Simulation summary

Crystal	Space group	System	Method	Remark	Calculated energy gap [eV]	experiment
KMoBr₆	R3̄m, rhombohedral	lattice parameters set to RbMoBr₆ values	AM05	-	0.00	-
SrIr2O6	P-31m	+1.5% uniaxial strain along [0001]	DFT-HSE06	-	0.00	-
Cs2SnGeI6	R3m	+2% uniaxial strain along [11-20]	HSE06@PBE	-	0.56	Cs2SnGeI6 (alloy, R3m): band gap = 1.5 eV (film, optical absorption)
C₈H₁₀	P2₁/c, monoclinic	-	HSE06+D3	-	5.36	-
InAl3As4	Fmm2	-	DFT-HSE06	-	2.18	-
BiSb₃SeTe₅	-	two-dimensional (2D) nanosheet, uniaxially strained in-plane by +4%, normal to a shortest lattice vector, remaining dimensions unchanged	HSE06@PBE	-	0.92	-
Nb₂TaIrO₈	Imm2, orthorhombic	-	DFT-r2SCAN	-	0.00	-
Cu₂SnTe₃	Imm2, orthorhombic	at 2 gigapascals	HSE12s	doubtful	0.35	-
LaDyNi₄Ga₂	P6̄m2, hexagonal	-	DFT-PBEsol	-	0.00	-
MnRu₂Co	I4/mmm, tetragonal	-	PBEsol+DMFT	not the ground state	0.00	-
BaCu4P2	R-3m	-	DFT-HSE06	-	0.00	-
Sr₂ZrPd₃Sb₄	P4̄m2, tetragonal	-	HISS	-	0.00	-
Sc₃GaAl₂N₆	Cm, monoclinic	uniaxial strain ∥ [001]: +0.8%	DFT-HSE06	-	3.51	-
Na₃TaF₈ (sodium octafluorotantalate)	C2/c, monoclinic	(100) in-plane biaxial strain of +1%	B1WC	-	6.78	-
C₅H₃BrN₂Te₂	P1, triclinic	at 4 gigapascals	r2SCAN+D3(BJ)-ATM	-	1.16	-
Zn3Al3Si2TaO14	P321	-	DFT-HSE06	-	5.08	-